Calculated properties

Calculations on Ag<sub>5</sub>Hg<sub>2</sub>Cl<sub>9</sub> (I4/mmm, #139) with HSE06 yield a theoretical least direct gap of 1.60 eV.
With HSE06, we obtain for Ag<sub>3</sub>TaS<sub>4</sub> (P-43m, #215) a theoretical least direct gap of 3.30 eV.
With r2SCAN, we obtain for Pb<sub>2</sub>BiO<sub>2</sub>(AsO<sub>4</sub>) (Cmc2<sub>1</sub>, #36) a theoretical least direct gap of 3.17 eV.
Calculations on CsMnIO<sub>6</sub> (P312, #149) with HSE06 yield a theoretical least direct gap of 4.16 eV.
With HSE06, we obtain for Rb<sub>2</sub>PbCl<sub>6</sub> (Fm-3m, #225) a theoretical least direct gap of 2.39 eV.
Calculations on BaCaRhH<sub>5</sub> (P4/nmm, #129) with HSE06 yield a theoretical least direct gap of 0.92 eV.
With r2SCAN, we obtain for cubic perovskite BaSiO<sub>3</sub> a theoretical least direct gap of 2.31 eV.
Calculations on Ca3BiO3Br3 (R3m) with HSEsol yield a theoretical least direct gap of 5.43 eV, a density of 4.92 g/cm³ and an energy above competing phases of -20 meV/atom.
When Cu2SiSe3 (β, monoclinic, Cc) is measured, the density is 5.237 g/cm³ (X-ray density). Calculations on Cu<sub>2</sub>SiSe<sub>3</sub> (Cmc2<sub>1</sub>, #36) with HSEsol yield a theoretical least direct gap of 1.86 eV, a density of 5.34 g/cm³ and an energy above competing phases of -20 meV/atom.
Calculations on NaFeTc<sub>2</sub>O<sub>6</sub> (R3, #146) with r2SCAN+U yield a theoretical least direct gap of 1.30 eV.
Calculations on Y<sub>2</sub>Bi<sub>4</sub>Se<sub>9</sub> (P-3m1, #164) with HSE06 yield a theoretical least direct gap of 1.01 eV.
With r2SCAN+U, we obtain for Mg<sub>2</sub>NiO<sub>2</sub>(BO<sub>3</sub>) (Pbam, #55) a theoretical least direct gap of 0.89 eV.
Calculations on Ti<sub>2</sub>O<sub>3</sub>(SO<sub>4</sub>) (C2/m, #12) with HSE06 yield a theoretical least direct gap of 4.95 eV, a density of 2.91 g/cm³ and an energy above competing phases of 85 meV/atom.
With r2SCAN, we obtain for BaTcO<sub>3</sub> (Pm-3m, #221) a theoretical least direct gap of 1.45 eV.
With HSE06, we obtain for Pt<sub>2</sub>GaI<sub>7</sub> (I4<sub>1</sub>, #80) a theoretical least direct gap of 1.91 eV.
Calculations on Lu<sub>3</sub>O<sub>4</sub>Cl (Cm, #8) with HSE06 yield a theoretical least direct gap of 5.31 eV and a density of 8.63 g/cm³.
Calculations on AcCuMgS<sub>3</sub> (P2<sub>1</sub>/m, #11) with HSEsol yield a theoretical least direct gap of 1.99 eV, a density of 5.51 g/cm³ and an energy above competing phases of 32 meV/atom.
With HSE06, we obtain for LiZnBO<sub>3</sub> (P1, #1) a theoretical least direct gap of 5.94 eV, a density of 3.66 g/cm³ and an energy above competing phases of 28 meV/atom.
Calculations on AgRuO<sub>3</sub> (R-3c, #167) with r2SCAN+rVV10 yield a theoretical least direct gap of 0.57 eV.
With HSE06, we obtain for CaLu2O4 (Fd-3m) a theoretical least direct gap of 5.53 eV.
With HSE06, we obtain for NaErP<sub>2</sub>S<sub>6</sub> (P-1, #2) (remark: 4f levels left out) a theoretical least direct gap of 3.61 eV.
With HSE06, we obtain for Ca<sub>2</sub>Al<sub>2</sub>O<sub>5</sub> (Pmc2<sub>1</sub>, #26) a theoretical least direct gap of 5.10 eV.
Calculations on Li<sub>3</sub>PSe<sub>4</sub> (I-43m, #217) with HSEsol yield a theoretical least direct gap of 1.54 eV, a density of 3.81 g/cm³ and an energy above competing phases of 54 meV/atom.
In experiments on SrHfO3 (Pnma), the band gap is 6.1 eV (film, spectroscopic ellipsometry). In experiments on SrHfO3 (orthorhombic perovskite, Pnma), the density is 7.6 g/cm³. With r2SCANh, we obtain for tetragonal SrHfO<sub>3</sub> a theoretical least direct gap of 5.61 eV and a density of 7.66 g/cm³.
With HSE06, we obtain for K<sub>3</sub>InP<sub>2</sub> (Ibam, #72) a theoretical least direct gap of 1.65 eV.
Calculations on RbMg<sub>2</sub>AlSe<sub>4</sub> (Ama2, #40) with HSEsol yield a theoretical least direct gap of 3.50 eV and a density of 3.48 g/cm³.
Calculations on CsMnHfAsS2 (Cmcm) with r2SCAN yield a theoretical least direct gap of 0.66 eV.
Calculations on Pb2ThO4 (P4/nmm) with r2SCAN+rVV10 yield a theoretical least direct gap of 2.56 eV.
With HSE06, we obtain for Dion–Jacobson phase CsSr<sub>2</sub>Nb<sub>3</sub>O<sub>10</sub> a theoretical least direct gap of 3.35 eV.
Calculations on Cd<sub>3</sub>U<sub>2</sub>Cl<sub>12</sub> (P-3, #147) with r2SCAN+rVV10 yield a theoretical least direct gap of 0.45 eV.
Calculations on CoSnBr<sub>5</sub>F (P2<sub>1</sub>, #4) with r2SCAN+U yield a theoretical least direct gap of 2.34 eV.
With HSE06, we obtain for SrTh<sub>2</sub>I<sub>6</sub> (P-3m1, #164) a theoretical least direct gap of 1.17 eV.